Calculated properties

crystal & space group & case & observed & method & remark & result \\
\hline
benitoite-type BaTiSi3O9 & - & - & - & DFT (PBE) & - & isotropic shear modulus 56.2 GPa; Young's modulus of a randomly oriented polycrystal 144 GPa; polycrystalline Poisson's ratio ν 0.278; elastic constant C11 176 GPa; elastic constant C12 61.1 GPa; elastic constant C13 74.0 GPa \\
cyanospinel potassium tetracyanomercurate & - & - & a = 12.76 Å (spinel) & r²SCANh & - & cell length a 12.817 Å \\
rock-salt tin(II) telluride & - & - & zone-centre TO phonon = 3.2 meV, or 25.8 cm⁻¹ (rock salt, 4 K) & revPBE+D3 & - & zone-center TO phonon frequency 48.9 cm⁻¹ \\
skutterudite EuRu4Sb12 & - & - & - & r²SCANh & - & formation energy -0.42 eV per atom \\
paraelectric rubidium dihydrogen phosphate & I-42d & - & RbH2PO4 (Fdd2): volume = 13.04 Å³/atom (diffraction) & B3LYP & - & atomic volume 13.7 Å3/atom \\
cubic perovskite potassium niobate & - & - & - & MS2 & - & calculated E_g^dir 2.47 eV \\
monoclinic chlorate of potash & - & - & - & r2SCAN meta-GGA & - & energy required to separate the solid into free neutral atoms 2.94 eV per atom \\
Li2SO4·H2O & P21 & - & a = 5.448, b = 4.834, c = 8.141 Å (single crystal, 90 K, single-crystal X-ray diffraction, on the paper's own axes) & revPBE+D3 & - & cell length a 5.401 Å; b 4.788 Å; length of lattice vector c 8.038 Å; β 106.34 ° \\
Sm4GaSbS9 & Aea2 & on the r2SCAN structure & band gap = 2.23 eV (orthorhombic) & r²SCAN with independent particles and HSE06's gap, where absorption reaches 1 per μm & by direct transitions alone, 0.09 eV above the indirect gap; 4f levels left out & calculated optical gap E_opt 3.17 eV \\
cadmium chloride & R-3m & - & formation enthalpy = -391.5 kJ/mol, or -1.353 eV/atom (298 K) & DFT-LDA & - & formation energy -1.26 eV per atom \\
Na2Zn3(SeO3)4 & C2/c & on the r2SCAN structure & - & DD-r²SCANH with spin-orbit coupling & - & calculated E_g^dir 6.86 eV \\
body-centered cubic niobium & - & - & C44 = 28.73 GPa (bcc, single crystal, 300 K, adiabatic) & vdW-DF3-opt2 & - & elastic constant C33 254 GPa; elastic constant C44 13.4 GPa; elastic constant C66 13.4 GPa \\
sillenite Bi12GeO20 & - & on the r2SCAN structure & band gap = 3.25 eV (photoconductivity) & G₀W₀@r²SCAN, plus r²SCAN's shift by spin-orbit coupling & - & calculated energy band gap 3.50 eV \\
Pb4V2O4(Se2O5)(SeO3)4 & Fdd2 & - & volume = 15.07 Å³/atom (296 K, diffraction) & DFT (PBEsol) & - & atomic volume 15.1 Å3/atom \\
thulium orthoferrite & Pnma & - & - & RPBE & of the electrons alone, at long wavelengths & index of refraction 3.18; optical anisotropy Δn 0.186 \\
Heusler Ni2VSn & Fm-3m & - & - & HSEsol & - & formation energy -0.32 eV per atom \\
alpha-strontium metasilicate & - & - & a = 12.305, b = 7.129, c = 10.861 Å (single crystal, single-crystal diffraction, on the paper's own axes) & DFT (PBEsol) & - & cell length a 12.312 Å; b 7.130 Å; length of lattice vector c 10.850 Å; β 111.67 ° \\
rock-salt magnesium oxide & - & - & longitudinal speed of sound = 9.57 km/s, transverse speed of sound = 6.049 km/s (rock salt, 300 K, Hill average of single-crystal elastic constants, ultrasonic pulse), Debye temperature = 950 K (from elastic constants, approximate value) & PBE+D3 & - & longitudinal velocity of sound 9.61 km s⁻¹; S-wave velocity V_S 6.00 km s⁻¹; Debye characteristic temperature 933 K \\
Ru2VSi & Fm-3m & - & - & BEEF-vdW, with its ensemble's spread & - & formation energy -0.56 eV per atom \\
scheelite-type zirconium germanate & - & - & - & r2SCAN meta-GGA & - & calculated E_g^dir 4.73 eV \\
berthierite (FeSb2S4) & - & - & volume = 21.77 Å³/atom (diffraction) & vdW-DF-cx & - & atomic volume 19.2 Å3/atom \\
CrB-type nickel monoboride & - & - & volume = 8.02 Å³/atom (diffraction) & vdW-DF2 & - & atomic volume 8.6 Å3/atom \\
rock-salt strontium selenide & Fm-3m & - & zone-centre LO phonon = 201 cm⁻¹ & BLYP & - & highest Γ-point phonon frequency including LO-TO splitting 188 cm⁻¹; longitudinal-optical (LO) phonon frequency at the Brillouin zone center 188 cm⁻¹ \\
Ba2YbTaO6 & Fm-3m & - & - & RPBE & - & calculated energy band gap 0.00 eV \\
calcium metagermanate perovskite & Pnma & - & bulk modulus = 194 GPa (GdFeO3-type perovskite, isothermal, from high-pressure compression) & r²SCAN+D4 & - & B_0 203 GPa \\
frankdicksonite (barium fluoride) & - & - & formation enthalpy = -1200 kJ/mol (298 K) & PET-MAD (a learned potential that was trained on r²SCAN), at its own relaxed structure and not DFT's & - & formation energy -4.22 eV per atom \\
SrTa2O6 & Pnma & - & - & optB86b-vdW & - & formation energy -3.21 eV per atom \\
chromium(II) fluoride & P21/c & - & ordered moment = 4 μB (distorted rutile, for Cr) & BEEF-vdW & - & spin moment of chromium 3.13 Bohr magnetons \\
Eu9MgB20O41S2 & P63/m & - & - & revPBE & - & atomic volume 10.7 Å3/atom \\
α-chromium(III) oxide & - & - & shear modulus = 129 GPa, Young's modulus = 314 GPa (experimental value quoted through Pina et al.), Poisson's ratio = 0.266 (isotropic average of measured elastic constants), C11 = 374 GPa (eskolaite, 298 K), C12 = 148 GPa (single crystal), C13 = 175 GPa (eskolaite, 298 K) & rev-vdW-DF2 & - & isotropic shear modulus 98.7 GPa; Young's modulus of a randomly oriented polycrystal 257 GPa; polycrystalline Poisson's ratio ν 0.300; elastic constant C11 309 GPa; elastic constant C12 134 GPa; elastic constant C13 179 GPa \\
rock-salt zirconium carbide & - & - & formation enthalpy = -47.7 kcal/mol, or -1.03 eV/atom (298 K) & PET-MAD (a learned potential that was trained on r²SCAN), at its own relaxed structure and not DFT's & - & formation energy -1.00 eV per atom \\
Pb5S2I6 & C2/m & - & - & r²SCAN+D4 & - & formation energy -0.73 eV per atom \\